Simulation summary

Within PBEsol, delta-Pd2Al3 in P-3m1 is found to have a density of states within about 0.2 eV of the Fermi level of 0.233 states/eV per atom, a Drude plasma energy (mean over directions) of 5.880 eV, a Drude plasma energy (in the basal plane) of 6.222 eV, a Drude plasma energy (along c) of 5.127 eV, a resistivity times mean free path, ρλ (mean over directions) of 13.93 10⁻¹⁶ Ω m² and a resistivity times mean free path, ρλ (in the basal plane) of 12.54 10⁻¹⁶ Ω m².
Within LDA, L21 HfCu₂Al is found to have a density of states within about 0.2 eV of the Fermi level of 0.295 states/eV per atom, a mean Fermi velocity of 7.733 10⁵ m/s, a shear modulus (Hill average) of 57.43 GPa, a Young's modulus (Hill average) of 153.9 GPa, an elastic constant C11 of 208.1 GPa and an elastic constant C12 of 136.1 GPa.
tetragonal Ti-Ta-Cu compound TiTaCu₂ in P4/mmm (at the lattice parameters of TiTaRu₂) was studied in WC, where its density of states within about 0.2 eV of the Fermi level equals 1.058 states/eV per atom, its mean Fermi velocity equals 1.994 10⁵ m/s, its spin polarisation near the Fermi level equals -3.37 % and its largest spin moment on one atom equals 0.250 μB.
Within PW91, hexagonal calcium copper phosphide CaCuP in P6₃/mmc (remark: doubtful) is found to have a density of states within about 0.2 eV of the Fermi level of 0.095 states/eV per atom.
tetragonal titanium aluminum nitride TiAlN in I-4m2 was studied in r2SCAN, where its density of states within about 0.2 eV of the Fermi level equals 0.600 states/eV per atom.
Within PBEsol, tetragonal hafnium vanadium germanide HfVGe₂ in P4/mmm (remark: not the ground state) is found to have a density of states within about 0.2 eV of the Fermi level of 0.826 states/eV per atom, a mean Fermi velocity of 2.517 10⁵ m/s, a spin polarisation near the Fermi level of 35.73 %, a shear modulus (Hill average) of 28.74 GPa, a Young's modulus (Hill average) of 79.73 GPa and an elastic constant C11 of 161.7 GPa.
cubic scandium indium nitride Sc₃InN in Pm-3m (at the lattice parameters of La₃InN) was studied in PBE, where its density of states within about 0.2 eV of the Fermi level equals 0.790 states/eV per atom.
Within PBE, trigonal ordered Sn₀.₅Ge₀.₅ in P-3m1 is found to have a density of states within about 0.2 eV of the Fermi level of 0.236 states/eV per atom and a mean Fermi velocity of 4.045 10⁵ m/s.
tetragonal Ti₂Mo₂CN in I-4m2 was studied in WC, where its density of states within about 0.2 eV of the Fermi level equals 0.800 states/eV per atom.
Within WC, tetragonal hafnium zirconium tantalum nitride Hf₂ZrTaN₄ in I-4m2 is found to have a density of states within about 0.2 eV of the Fermi level of 0.346 states/eV per atom.
orthorhombic Al-Cu compound AlCu in Pmmn was studied in WC, where its density of states within about 0.2 eV of the Fermi level equals 0.246 states/eV per atom and its mean Fermi velocity equals 8.259 10⁵ m/s.
Within PBE, orthorhombic Mo-Pt compound MoPt in Pmma (+2.25% biaxial strain parallel to (010), zero out-of-plane strain) is found to have a density of states within about 0.2 eV of the Fermi level of 0.779 states/eV per atom, a mean Fermi velocity of 3.663 10⁵ m/s, an energy relative to the unstrained cell of 31.52 meV/atom and a mean in-plane stress, positive in tension of 13.66 GPa.
Within PBEsol, tetragonal Ti-Ta-W compound TiTaW₂ in P4mm is found to have a density of states within about 0.2 eV of the Fermi level of 1.139 states/eV per atom, a mean Fermi velocity of 4.357 10⁵ m/s, a shear modulus (Hill average) of 75.34 GPa, a Young's modulus (Hill average) of 202.9 GPa, an elastic constant C11 of 340.6 GPa and an elastic constant C12 of 178.1 GPa.
As measured, Mo (Im-3m) has a product of resistivity and mean free path of 6.2 10⁻¹⁶ Ω m² (film, 295 K, by Fuchs' model, Fuchs-Sondheimer fit of resistivity against thickness). As measured, Mo (Im-3m) at ambient pressure has a plasma energy of 5.78 eV (from infrared Drude fit, optical). bcc Mo (at p = 2.5 GPa) was studied in WC, where its density of states within about 0.2 eV of the Fermi level equals 0.620 states/eV per atom, its mean Fermi velocity equals 8.045 10⁵ m/s, its Drude plasma energy (mean over directions) equals 8.957 eV and its resistivity times mean free path, ρλ (mean over directions) equals 5.765 10⁻¹⁶ Ω m².
Within r2SCAN, cubic Ru-Pt-Ag-Ga compound RuPtAgGa in F-43m is found to have a density of states within about 0.2 eV of the Fermi level of 0.855 states/eV per atom, a mean Fermi velocity of 3.775 10⁵ m/s, a shear modulus (Hill average) of 47.54 GPa, a Young's modulus (Hill average) of 132.1 GPa, an elastic constant C11 of 234.9 GPa and an elastic constant C12 of 180.4 GPa.
Within LDA, B2 RhAl in Pm-3m (at 6 GPa) is found to have a density of states within about 0.2 eV of the Fermi level of 0.252 states/eV per atom, a mean Fermi velocity of 5.378 10⁵ m/s, a shear modulus (Hill average) of 114.0 GPa, a Young's modulus (Hill average) of 297.3 GPa, an elastic constant C11 of 370.3 GPa and an elastic constant C12 of 195.2 GPa.
tetragonal InGaSb₂N₄ in I-4 (at the lattice parameters of InGaAl₂N₄) was studied in PBEsol, where its density of states within about 0.2 eV of the Fermi level equals 0.421 states/eV per atom.
rhombohedral Sb in R-3m (at 2 GPa) was studied in r2SCAN (remark: doubtful), where its density of states within about 0.2 eV of the Fermi level equals 0.122 states/eV per atom.
Within PBE, tetragonal hafnium zirconium titanium nitride HfZrTi₂N₄ in I-4m2 is found to have a density of states within about 0.2 eV of the Fermi level of 0.394 states/eV per atom.
BaSn5 in P6/mmm (on the lattice of BaAu5) was studied in PBE, where its density of states within about 0.2 eV of the Fermi level equals 0.507 states/eV per atom.
Within optB88-vdW, FeSi-type ReSi is found to have a density of states within about 0.2 eV of the Fermi level of 0.644 states/eV per atom.
L12 Pt₃Sn was studied in LDA, where its density of states within about 0.2 eV of the Fermi level equals 0.300 states/eV per atom and its mean Fermi velocity equals 3.192 10⁵ m/s.
Within LDA, β-Sn ((001)-plane biaxial strain: +3%) is found to have a density of states within about 0.2 eV of the Fermi level of 0.503 states/eV per atom and a mean Fermi velocity of 12.55 10⁵ m/s.
hexagonal Ag-Al compound AgAl in P-6m2 was studied in r2SCAN, where its density of states within about 0.2 eV of the Fermi level equals 0.221 states/eV per atom and its mean Fermi velocity equals 10.37 10⁵ m/s.
trigonal InAlPSb in P3m1 (at the lattice parameters of GaAlPSb) was studied in PBE, where its density of states within about 0.2 eV of the Fermi level equals 0.117 states/eV per atom.
PtCu3 in Pm-3m (+1.5% biaxial strain in the (111) plane, other dimensions held) was studied in r2SCAN, where its density of states within about 0.2 eV of the Fermi level equals 0.414 states/eV per atom, its mean Fermi velocity equals 5.719 10⁵ m/s, its Drude plasma energy (mean over directions) equals 6.748 eV, its Drude plasma energy (in the basal plane) equals 6.631 eV, its Drude plasma energy (along c) equals 6.978 eV and its resistivity times mean free path, ρλ (mean over directions) equals 8.966 10⁻¹⁶ Ω m².
body-centered cubic K (+2% uniaxial strain parallel to [110]) was studied in PBE+D4, where its density of states within about 0.2 eV of the Fermi level equals 0.731 states/eV per atom, its mean Fermi velocity equals 8.367 10⁵ m/s, its energy relative to the unstrained cell equals -0.589 meV/atom and its uniaxial stress, positive in tension equals -0.006 GPa.
Experiment gives Ir (Fm-3m) a product of resistivity and mean free path of 3.8 10⁻¹⁶ Ω m² (film, 295 K, by Fuchs' model, Fuchs-Sondheimer fit of resistivity against thickness). fcc Ir in Fm-3m (+3% biaxial strain parallel to (001), zero out-of-plane strain) was studied in r2SCAN, where its density of states within about 0.2 eV of the Fermi level equals 0.976 states/eV per atom, its mean Fermi velocity equals 7.485 10⁵ m/s, its Drude plasma energy (mean over directions) equals 10.18 eV, its Drude plasma energy (in the basal plane) equals 10.25 eV, its Drude plasma energy (along c) equals 10.04 eV and its resistivity times mean free path, ρλ (mean over directions) equals 3.885 10⁻¹⁶ Ω m².
Within PBEsol, hexagonal Pt-Ir compound Pt₃Ir in P-6m2 (at the lattice parameters of Ru₃Ir) is found to have a density of states within about 0.2 eV of the Fermi level of 1.515 states/eV per atom, a mean Fermi velocity of 3.377 10⁵ m/s, a Drude plasma energy (mean over directions) of 7.325 eV, a Drude plasma energy (in the basal plane) of 7.403 eV, a Drude plasma energy (along c) of 7.166 eV and a resistivity times mean free path, ρλ (mean over directions) of 4.705 10⁻¹⁶ Ω m².
trigonal tantalum niobium silicide TaNbSi in P3m1 was studied in r2SCAN, where its density of states within about 0.2 eV of the Fermi level equals 0.435 states/eV per atom and its mean Fermi velocity equals 5.333 10⁵ m/s.
Within LDA, cubic Rh in Fm-3m (at p = 5 GPa) is found to have a density of states within about 0.2 eV of the Fermi level of 1.239 states/eV per atom and a mean Fermi velocity of 6.331 10⁵ m/s.
orthorhombic tungsten vanadium carbide WVC₂ in Pmm2 was studied in PW91, where its density of states within about 0.2 eV of the Fermi level equals 0.724 states/eV per atom and its mean Fermi velocity equals 2.963 10⁵ m/s.